DFT (r2SCAN) gives the potassium platinum germanide KPtGe (P213, #198) a net magnetic moment μ of 0.00 μ_B/atom.
r2SCAN+U gives MgMnB2O5 (P-1) a ΔE_f of -2.68 eV atom⁻¹.
DFT-PBE predicts that Li2AlBS4 (P21, #4) has a net magnetic moment μ of 0.00 μ_B/atom.
DFT (r2SCAN) predicts that the sodium magnesium aluminum sulfide NaMg2AlS4 (I-42m, #121) has a net magnetic moment μ of 0.00 μ_B/atom.
G0W0 from r2SCAN gives Sr2H3Cl (P-3m1, #164) a calculated smallest vertical QP gap minus fundamental QP gap (G₀W₀ without e–h interaction) of 0.00 eV.
DFT (r2SCAN) predicts that CsNaTe (P4/nmm) has a density of 3.86 g/cm3, an energy relative to the most stable decomposition products of -51 meV/atom and a cohesive energy per atom of 2.58 eV atom⁻¹.
r2SCAN+rVV10 predicts that Ca(OH)2·H2O (C2/m) has a cell volume per atom of 9.4 Å³/atom.
Measurements on BeSO4 (I-4) find a volume of 11.59 Å³/atom (diffraction). DFT-PBE predicts that BeSO4 (Pc) has a cell volume per atom of 12.2 Å³/atom.
DFT (r2SCAN) gives the zirconium vanadium silicide ZrVSi (I4/mmm, #139) a density of 5.77 g/cm3 and a DOS at the Fermi level of 0.49 per eV per atom.
DFT-PBE predicts that Ti7O6N3 (P-6, #174) (treated as non-magnetic) has a density of 5.07 g/cm3, a cohesive energy per atom of 6.70 eV atom⁻¹ and a DOS at the Fermi level of 0.41 per eV per atom.
DFT-PBE predicts that IrBe2 intermetallic (Pnma, #62) has a cell volume per atom of 10.1 Å³/atom.
HSE06+D3 gives Li4NbSe2Br3 (P-6m2, #187) a calculated band gap of 1.28 eV.
r2SCAN+rVV10 gives elpasolite Cs2KCoF6 a net magnetic moment μ of 0.00 μ_B/atom.
In experiments on CdS (F-43m), the formation enthalpy is -0.7651 eV/atom (powder, 298 K, oxide melt drop solution calorimetry). r2SCAN+rVV10 predicts that zinc-blende CdS (treated as non-magnetic) has a ΔE_f of -0.78 eV atom⁻¹.
r2SCAN+U predicts that the copper iron chromium oxide Cu2FeCrO4 (P2/m, #10) has a calculated band gap of 0.98 eV.
DFT-PBE predicts that TlAgF4 (I-4m2) has a net magnetic moment μ of 0.00 μ_B/atom.
DFT (r2SCAN) gives La2Ni3As4 (P-4m2) a density of 7.45 g/cm3, an energy relative to the most stable decomposition products of 25 meV/atom, a cohesive energy per atom of 4.66 eV atom⁻¹ and a DOS at the Fermi level of 0.42 per eV per atom.
DFT (r2SCAN) predicts that Pd2Cu (Immm) has an occupied Cu d-band center of -2.01 eV.
DFT (r2SCAN) gives the praseodymium zinc arsenide PrZn3As3 (P63/mmc, #194) (remark: 4f moments left out) a net magnetic moment μ of 0.00 μ_B/atom.
a learned potential, which relaxed it where DFT didn't predicts that the lithium europium yttrium oxide Li2EuYO4 (P21, #4) has a volume from machine-learning force field relaxation without DFT refinement of 13.25 Å³/atom, a formation energy (MLIP relaxation, no DFT) of -3.090 eV atom⁻¹ and an energy relative to competing phases after MLIP-only relaxation of 33 meV/atom.
DFT (r2SCAN) predicts that CsFeO(SO4) (P21, #4) has a net magnetic moment μ of 0.00 μ_B/atom.
r2SCAN+rVV10 predicts that NiCr2S2Cl4 (P-1, #2) has a conduction-band-edge exchange splitting ΔE_ex of 0.91 eV.
DFT (r2SCAN) gives the calcium palladium fluoride CaPdF4 (I4/mcm, #140) a cell volume per atom of 13.4 Å³/atom.
hybrid DFT (HSE06) gives Cs2KFeF6 (Fm-3m) a calculated band gap of 5.34 eV.
DD-RSH-CAM with spin-orbit coupling predicts that Ag3Al2Te4I (I-4m2, #119) has an offset of the lowest direct gap above the band gap calculated with DD-RSH-CAM of 0.00 eV.
DFT (r2SCAN) gives the lead zirconium oxide PbZrO4 (P2/c, #13) a shear modulus of elasticity of 61 GPa and a Young's modulus of elasticity of 161 GPa.
DFT (r2SCAN) predicts that CsAgPO4 (Cmme, #67) has a ΔE_f of -1.79 eV atom⁻¹.
DFT (r2SCAN) predicts that cubic LaMn7O12 has a density of 5.73 g/cm3, an energy relative to the most stable decomposition products of 4 meV/atom, a cohesive energy per atom of 5.35 eV atom⁻¹ and a DOS at the Fermi level of 0.15 per eV per atom.
PBE0 gives La2ZnSiO6 (R-3, #148) a calculated band gap of 6.60 eV.
Experimentally, MgMn2O4 (phase not stated) has a saturation moment per atom of 0.029 μB (4.2 K, approximate). r2SCAN+U predicts that MgMn2O4 (Imma) has a net magnetic moment μ of 0.00 μ_B/atom.
DFT (r2SCAN) gives LiFeNi2 intermetallic (Fm-3m, #225) a net magnetic moment μ of 1.17 μ_B/atom.
DFT (r2SCAN) predicts that FeCo5Ge6 (Cmmm) has a net magnetic moment μ of 0.29 μ_B/atom.